Calculated properties

Compound & Space group & Case & Theory & Remark & Magnetization M [μB/atom] & lab value \\
\hline
Y2CrFe3Co2C2 & Fmmm & - & DFT-PBEsol & - & 0.4 & - \\
Fe$_{4}$CoAl & - & (110) surface slab, about 8 Å thick, with gallium in place of the outermost aluminum & AM05 & - & 1.8 & - \\
Fe4NiAl5 & P4/mmm & (110) surface, 4.0 Å film & DFT-PBEsol & - & 0.8 & - \\
Rh7Co2 & P-31m & (0001) surface, 12.8 Å film & DFT-HSE06 & not the ground state & 0.8 & - \\
CdFeGe$_{2}$O$_{6}$ & C2/c & - & DFT-r2SCAN & - & 0.4 & - \\
MnSn$_{2}$O$_{2}$Cl$_{2}$ & C2/m & atomically thin sheet, 2-layer slab & SCAN+rVV10 & not the ground state & 0.7 & - \\
Rh3NiGa2 & P4/mmm & (110) surface, 4.2 Å film & DFT-PBEsol & - & 0.2 & - \\
MnCo$_{3}$ & R$\bar{3}$m & (0001) slab, d$_{slab}$ = 9.9 Å & DFT-HSE06 & doubtful: the result may owe much to the strain of another method's geometry & 2.3 & - \\
Fe$_{2}$Pt$_{3}$ & Fdd2 & (100) slab, d$_{slab}$ = 9.2 Å & mBEEF & - & 1.5 & - \\
Mn$_{3}$Co$_{2}$ & - & (001) surface slab, approximately 9 Å in thickness, {11-21}-oriented in the parent hexagonal frame, nickel in place of the outermost cobalt & BEEF-vdW & doubtful & 0.7 & - \\
UVMoO6 & Cm & - & DFT-r2SCAN & - & 0.6 & - \\
CaIrO$_{3}$ & R$\bar{3}$ & - & TASK & - & 0.2 & CaIrO3 (Cmcm): saturation moment per atom = 0.008 μB (polycrystal, 5 K, SQUID magnetometry) \\
CoC$_{4}$N$_{2}$H$_{4}$Cl$_{2}$ & Cmmm & atomically thin sheet, 3-layer slab & rVV10 & - & 0.1 & - \\
Pt2Pd2Ni5 & C2/m & - & optPBE-vdW & - & 0.5 & - \\
Fe$_{3}$PtNi$_{2}$ & P4/mmm & - & DFT-r2SCAN & - & 1.8 & - \\
Pt$_{4}$NiCu$_{4}$ & I4/mmm & (001) slab, d$_{slab}$ = 5.5 Å & DFT-PBEsol & - & 0.0 & - \\
Ni2Ge3O8 & C2/m & (100) surface, 9.4 Å film & DFT-PBEsol & - & 0.3 & - \\
K2NiF4-type K2CoF4 & I4/mmm & (001) surface, 19.6 Å film & MS-B86bl & - & 0.4 & - \\
Fe$_{2}$PtNi & I$\bar{4}$m2 & (100) slab, d$_{slab}$ = 3.7 Å & DFT-PBEsol & - & 1.8 & - \\
Fe$_{7}$Co & I4/mmm & (100) slab, d$_{slab}$ = 7.9 Å & DFT-PBEsol & - & 2.4 & - \\
IrCo$_{2}$Al & - & (110) surface slab, ~7 Å thick & DFT-PBEsol & - & 0.2 & - \\
Co$_{8}$Al & I4/mmm & (001) slab, d$_{slab}$ = 5.2 Å & DFT-r2SCAN & - & 1.6 & - \\
Ba3FeRuO8 & R3m & - & DFT-HSE06 & - & 0.5 & - \\
Fe$_{13}$In$_{2}$Ga & Amm2 & - & DFT-r2SCAN & - & 2.1 & - \\